DFT results

Calculations on monoclinic Ag₂CdS₂ (P2₁/c) with DFT-HSE06 yield a calculated band gap of 1.2 eV.
With DFT-HSE06, we obtain for orthorhombic Hf₂TiSiO₈ (Cmm2) ((001) in-plane biaxial strain of -3%) a calculated minimum direct energy gap of 3.904 eV.
Calculations on TiMoReSe6 (Cm) with r2SCAN+rVV10 yield a volume per atom of 21 A^3/atom.
Calculations on orthorhombic TiOBr (Pmmn) with r2SCAN+rVV10 yield a lattice constant a of 3.363 angstrom, a lattice parameter b of 4.007 angstrom, a unit-cell parameter c of 7.956 angstrom, a density of 4.454 g/cm3 and a mean nearest-neighbour distance of 2.195 angstrom. In experiments on it, a = 3.485 Å (short in-plane axis, on the paper's own axes) and the density is 4.22 g/cm³ (293 K, pycnometry).
With DFT-PBEsol, we obtain for tetragonal Sc₄ZrFe₅ (P4/mmm) (at 6 GPa) a N(E) within ~0.2 eV of EF of 1.195 states/eV per atom, an arithmetic mean of the Voigt and Reuss shear moduli of 59.62 GPa, a Hill-averaged Young's modulus of 158.1 GPa, an elastic modulus C11 of 254.8 GPa, an elastic modulus C12 of 100.6 GPa and an elastic modulus C13 of 99.78 GPa.
With DFT-PBEsol, we obtain for cubic Gd₃SnN (Pm3̄m) a density of 9.118 g/cm3, a mean nearest-neighbour distance of 2.595 angstrom, a lattice constant a of 4.793 angstrom and an average of the 6 shortest interatomic distances from the N site of 2.396 angstrom.
Calculations on monoclinic Ag₂BiF₈ (C2/m) with r2SCAN+D3(BJ) yield a formation energy of -1.7 eV/atom.
Calculations on Ag6PNbS8 (P-4m2) with DFT-HSE06 yield a volume per atom of 31 A^3/atom.
Calculations on rhombohedral PuO (R3̄m) with MACE-MPA-0 (machine-learned potential) (remark: doubtful) yield a bulk elastic modulus of 149 GPa.
Calculations on orthorhombic Ca₃SnF₂ (Cmcm) with AM05 (remark: doubtful: it includes the strain energy of another functional's geometry) yield a formation energy of -2.3 eV/atom.
Calculations on orthorhombic Al₂B₂N₃As (Imm2) with HLE16 yield an electron band mass of 0.61 m0.
Calculations on tetragonal BaPbMnO₄ (I4mm) with MACE-MPA-0 (machine-learned potential) yield an ω_max(Γ) of the simulation cell of 453.8 cm⁻¹.